formula & space group & system & theory & remark & result & measured \\
\hline
ordered CdSe$_{0.2}$Te$_{0.8}$(010) slab & R3m & 6.8 Å film & r2SCAN & - & VBM depth below vacuum 5.52 eV & - \\
GeZrO4 & P21/m & (010) surface, 7.4 Å film & PBE & - & EA 3.76 eV & - \\
Sn3SiGe4 & P-43m & Sb substituting for Sn, 1 in 12 & r2SCAN & - & substitutional energy 0.76 eV & - \\
ordered CdS$_{0.5}$Se$_{0.5}$(11$\bar{2}$0) slab & R3m & 8.4 Å film & PBE & doubtful: it includes the strain energy of another functional's geometry & surface energy γ 0.36 J/m2 & - \\
SrMgScCd & - & (110) film, about 8 Å thick & PBEsol & - & WF 3.18 eV & - \\
silver thiophosphate (Ag$_{3}$PS$_{4}$) & Pmn2$_{1}$ & (100) slab, 7.5 Å film & PBE & - & calculated minimum direct band gap 2.095 eV & bulk Ag3PS4 (Pmn21): band gap = 2.43 eV (powder, diffuse reflectance) \\
ordered InGa$_{0.5}$Al$_{0.5}$Se$_{3}$ & R3 & - & PBE & doubtful & DOS within ~0.4 eV of E$_{F}$ 0.030 states/eV per atom & - \\
ordered PbS$_{0.5}$Se$_{0.5}$(11$\bar{2}$0) slab & R$\bar{3}$m & 8.6 Å film & PBE & - & average nearest-neighbor distance ⟨d$_{NN}$⟩ 2.793 Å; separation of the film's two opposite outermost atomic planes 6.494 Å; shortest interatomic distance 2.754 Å & - \\